DFT results

Formula & Symmetry & System & Method & Result & measured \\
\hline
hexagonal ordered MoS1.5Se0.5 & No. 187 & - & PBE+D3(BJ) & lattice parameter a 3.180 Å; cell parameter along the c axis 24.49 Å; crystallographic density D_x 5.684 g/cc; average nearest-neighbor distance ⟨d_NN⟩ 2.422 Å & - \\
monoclinic H4FeNiO4 & No. 10 & - & rVV10 & lattice parameter a 4.524 Å; unit-cell parameter b 3.235 Å; cell parameter along the c axis 5.606 Å; crystallographic density D_x 3.696 g/cc; average nearest-neighbor distance ⟨d_NN⟩ 1.206 Å; angle β between the conventional lattice vectors a and c 90.14 deg & - \\
tetragonal RbMnSb & No. 129 & +1.5% biaxial strain in the (001) plane & DFT-PBEsol & lattice parameter a 4.634 Å; cell parameter along the c axis 8.424 Å; crystallographic density D_x 4.813 g/cc; average nearest-neighbor distance ⟨d_NN⟩ 3.019 Å; shortest Sb nearest-neighbour distance 2.735 Å; longest Sb bond length in the first coordination shell 2.735 Å & unstrained RbMnSb (P4/nmm): a = 4.717 Å (powder, 9.9 K, neutron diffraction) \\
beta-trigermanium tetranitride & No. 176 & -1.2% biaxial strain in the (0001) plane & DFT-PBEsol & lattice parameter a 7.997 Å; cell parameter along the c axis 3.117 Å; crystallographic density D_x 5.269 g/cc; average nearest-neighbor distance ⟨d_NN⟩ 1.835 Å; shortest N nearest-neighbour distance 1.829 Å; longest N bond length in the first coordination shell 1.847 Å & unstrained Ge3N4 (P63/m): a = 8.038, c = 3.074 Å (powder); unstrained Ge3N4 (rhombohedral, R-3): density = 5.25 g/cm³ (pycnometry) \\
hexagonal Nd2Fe3Ni9As7 & No. 174 & - & DFT-PBE & lattice parameter a 9.415 Å; cell parameter along the c axis 3.896 Å & - \\
TiSi4C5 & R3m & - & DFT (LDA) & lattice parameter a 3.097 Å; cell parameter along the c axis 38.48 Å; crystallographic density D_x 3.433 g/cc; average nearest-neighbor distance ⟨d_NN⟩ 1.889 Å; shortest Ti nearest-neighbour distance 1.963 Å; longest Ti bond length in the first coordination shell 2.050 Å & - \\
A15 niobium-three-tin & No. 223 & - & DFT-PBEsol & lattice parameter a 5.259 Å; crystallographic density D_x 9.075 g/cc; average nearest-neighbor distance ⟨d_NN⟩ 2.707 Å; shortest Sn nearest-neighbour distance 2.940 Å; longest Sn bond length in the first coordination shell 2.940 Å & a = 5.29 Å (A15, annealed at 1200 C), density = 8.95 g/cm³ (Cr3Si type) \\
tetragonal ordered Ba0.5Ca0.5ZrO3 & No. 123 & - & DFT-PBE & lattice parameter a 4.176 Å; cell parameter along the c axis 8.348 Å; crystallographic density D_x 5.200 g/cc; average nearest-neighbor distance ⟨d_NN⟩ 2.244 Å & - \\